DFT results

We ran DFT (PBEsol) on ScInN2 in R-3m (remark: without LO-TO splitting) and found that its highest Γ-point phonon frequency is 582 cm^-1.
We ran DFT (PBEsol) on YPd2In in Fm-3m (remark: without LO-TO splitting) and found that its highest Γ-point phonon frequency is 175 cm^-1.
When ZrNbMoC2 in R3m is calculated with PET-OMat-S (machine-learned potential) (remark: without LO-TO splitting), the highest Γ-point phonon frequency is 607 cm^-1.
We ran DFT (PBEsol) on CaMg2As2 in P-3m1 (remark: without LO-TO splitting) and found that its highest Γ-point phonon frequency is 278 cm^-1.
When NiAs-type MgSe is calculated with DFT (PBEsol) (remark: without LO-TO splitting), the highest Γ-point phonon frequency is 370 cm^-1.
We ran PBE+D3 on fluorite-type AuGa2 (remark: without LO-TO splitting) and found that its highest Γ-point phonon frequency is 153 cm^-1.
When Zr2NbCN2 in P-3m1 is calculated with SevenNet-0 (machine-learned potential) (remark: without LO-TO splitting), the highest Γ-point phonon frequency is 513 cm^-1.
We ran PET-MAD-S 1.6+D3(BJ) (machine-learned potential) on Zn3STe2 in I-4m2 (remark: without LO-TO splitting) and found that its highest Γ-point phonon frequency is 273 cm^-1.
We ran DFT (PBEsol) on CdHg2S3 in I-4m2 (remark: without LO-TO splitting) and found that its highest Γ-point phonon frequency is 274 cm^-1.
We ran DFT (PBEsol) on Cs2AgYBr6 in Fm-3m (remark: without LO-TO splitting) and found that its highest Γ-point phonon frequency is 195 cm^-1.
We ran DFT (PBEsol) on GaAl2NP2 in P3m1 (-1.5% biaxial strain parallel to (0001)) (remark: without LO-TO splitting) and found that its highest Γ-point phonon frequency is 579 cm^-1.
When Ga2AlP3 in I-4m2 is calculated with DFT (PBEsol) (remark: without LO-TO splitting), the highest Γ-point phonon frequency is 445 cm^-1.
We ran MACE-MPA-0 (machine-learned potential) on WMoCSi in P3m1 (remark: without LO-TO splitting) and found that its highest Γ-point phonon frequency is 506 cm^-1.
When Ti2VCN2 in I4/mmm is calculated with PET-MAD-S 1.6 (machine-learned potential) (remark: without LO-TO splitting), the highest Γ-point phonon frequency is 685 cm^-1.
When SiC (3C (zinc blende), F-43m) at ambient pressure is measured, the highest zone-centre phonon is 797.5 cm⁻¹ (292 K, FTIR reflectance). When 3C-SiC in F-43m (at 5 GPa) is calculated with GFN1-xTB (tight binding) (remark: without LO-TO splitting), the highest Γ-point phonon frequency is 713 cm^-1.
When IrAsSe in P2_13 is calculated with DFT (PBEsol) (remark: without LO-TO splitting), the highest Γ-point phonon frequency is 278 cm^-1.
In the lab, GeO2 (P42/mnm) shows a highest zone-centre phonon of 870 cm⁻¹ (rutile, B2g Raman). We ran PET-OMAD-S (machine-learned potential) on rutile GeO2 (remark: without LO-TO splitting) and found that its highest Γ-point phonon frequency is 810 cm^-1.
As measured, PbTiO3 (P4mm) has a highest zone-centre phonon of 794 cm⁻¹ (tetragonal, single crystal, A1(LO3) mode, Raman). When tetragonal PbTiO3 in P4mm is calculated with DFT (PBEsol) (remark: without LO-TO splitting), the highest Γ-point phonon frequency is 653 cm^-1.
When MgAgBi in F-43m is calculated with DFT-LDA (remark: without LO-TO splitting), the highest Γ-point phonon frequency is 167 cm^-1.
When GaAl3N4 in P-4m2 (+1% uniaxial strain along [001]) is calculated with PET-OMAD-S (machine-learned potential) (remark: without LO-TO splitting), the highest Γ-point phonon frequency is 804 cm^-1.
When NiCu2Pt in F-43m is calculated with MACE-MPA-0 (machine-learned potential) (remark: without LO-TO splitting), the highest Γ-point phonon frequency is 201 cm^-1.
When Ti2In in I4/mmm is calculated with DFT (PBEsol) (remark: without LO-TO splitting), the highest Γ-point phonon frequency is 236 cm^-1.
We ran PET-OMAD-S (machine-learned potential) on δ-Al3Ni2 in P-3m1 (remark: without LO-TO splitting) and found that its highest Γ-point phonon frequency is 375 cm^-1.
We ran PET-MAD-S 1.6 (machine-learned potential) on MgGeN2 in R3m (remark: without LO-TO splitting) and found that its highest Γ-point phonon frequency is 854 cm^-1.
Experimentally, NaCl (Fm-3m) has a highest zone-centre phonon of 164 cm⁻¹ (film, far-infrared transmission). When rock-salt NaCl in Fm-3m (-1.5% biaxial strain in the (001) plane) is calculated with r2SCAN meta-GGA (remark: without LO-TO splitting), the highest Γ-point phonon frequency is 202 cm^-1.
When BaHgO2 in R-3m is calculated with r2SCAN meta-GGA (remark: without LO-TO splitting), the highest Γ-point phonon frequency is 642 cm^-1.
When PtAg in R-3m (at the lattice parameters of PtCu) is calculated with MACE-MPA-0 (machine-learned potential) (remark: without LO-TO splitting), the highest Γ-point phonon frequency is 299 cm^-1.
We ran PET-OMAD-S (machine-learned potential) on Ca2AsBr in R-3m (remark: without LO-TO splitting) and found that its highest Γ-point phonon frequency is 231 cm^-1.
When L12 YPt3 (+2% biaxial strain parallel to (001)) is calculated with r2SCAN meta-GGA (remark: without LO-TO splitting), the highest Γ-point phonon frequency is 193 cm^-1.
As measured, CdTe (F-43m) has a highest zone-centre phonon of 141 cm⁻¹ (Raman scattering). When CdTe is calculated with PET-MAD-S 1.6 (machine-learned potential) (remark: without LO-TO splitting), the highest Γ-point phonon frequency is 132 cm^-1.
As measured, GaCuS2 (chalcopyrite, I-42d) has a highest zone-centre phonon of 372 cm⁻¹ (Raman spectroscopy). When GaCuS2 in P3m1 is calculated with PET-OMAD-S (machine-learned potential) (remark: without LO-TO splitting), the highest Γ-point phonon frequency is 378 cm^-1.
As measured, Al4C3 (R-3m) has a highest zone-centre phonon of 864 cm⁻¹ (the highest of six Raman-active modes, at room temperature, by Raman spectroscopy, on a powder). We ran DFT (PBEsol) on rhombohedral Al4C3 in R-3m (remark: without LO-TO splitting) and found that its highest Γ-point phonon frequency is 860 cm^-1.